Simulation summary

When InGa3N4 in Pmn21, no. 31 is calculated with DFT-r2SCAN, the calculated energy band gap is 1.56 eV. In experiments on InGa3N4 (alloy, P63mc), the band gap is 2.55 eV (film, 105 nm, 295 K, optical transmission).

We ran r²SCAN+rVV10 on SbOCl in P21/c, no. 14 and found that its shear modulus of elasticity is 13 GPa and its elastic modulus is 33 GPa.

When ZnAl2GeN4 in P-42m (temperature: 300, grain: 20) is calculated with DFT-r2SCAN, the κ_L along the highest-κ direction at 300 K (r2SCAN, BTE) is 93.47 W/(m K), the average lattice thermal conductivity κ_L at 300 K without isotope scattering (Boltzmann transport equation, r2SCAN) is 99.77 W/(m K), the 4-phonon to total scattering rate ratio for heat-carrying modes (phonon BTE, r2SCAN, 300 K) is 2.6 %, the phonon mean free path at 50% cumulative lattice thermal conductivity at 300 K (BTE, r2SCAN) is 290.6 nm, the κ_ph,a (300 K, r2SCAN BTE) is 93.47 W/(m K) and the b-axis lattice thermal conductivity at 300 K from the Boltzmann transport equation with r2SCAN is 93.47 W/(m K).

We ran isotropic Eliashberg theory in r²SCAN on MgZr3Tc8 in P3m1, no. 156 (spin-orbit: if heavy) and found that its T_c (isotropic Migdal–Eliashberg) is 12.6 K.

When SmCu3Al4O12 in Im-3, no. 204 is calculated with r²SCAN+U, the shear modulus of elasticity is 152 GPa and the elastic modulus is 373 GPa.

When Ni2MnSeS2 in P63/mmc, no. 194 is calculated with DFT-r2SCAN, the shear modulus of elasticity is 52 GPa and the elastic modulus is 133 GPa.

When CaZrS3 in Pnma, no. 62 (carriers: holes, per-atom: 0.1) is calculated with DFT-r2SCAN, the r2SCAN T_c for p-type doping of 0.1 holes per atom is 0.4 K, the anisotropic T_c at a doping of 0.1 holes per atom (r2SCAN) is 0.4 K, the r2SCAN electron-phonon coupling constant λ at a doping of 0.1 holes per atom is 0.37 and the logarithmic average phonon frequency ω_log at 0.1 holes per atom in r2SCAN is 16.1 meV.

When ZnGeN2 in I-42d (temperature: 300) is calculated with DFT-r2SCAN, the κ_L along the highest-κ direction at 300 K (r2SCAN, BTE) is 69.30 W/(m K), the average lattice thermal conductivity κ_L at 300 K without isotope scattering (Boltzmann transport equation, r2SCAN) is 70.05 W/(m K), the 4-phonon to total scattering rate ratio for heat-carrying modes (phonon BTE, r2SCAN, 300 K) is 3.6 %, the phonon mean free path at 50% cumulative lattice thermal conductivity at 300 K (BTE, r2SCAN) is 312.9 nm, the κ_ph,a (300 K, r2SCAN BTE) is 61.54 W/(m K) and the b-axis lattice thermal conductivity at 300 K from the Boltzmann transport equation with r2SCAN is 61.54 W/(m K).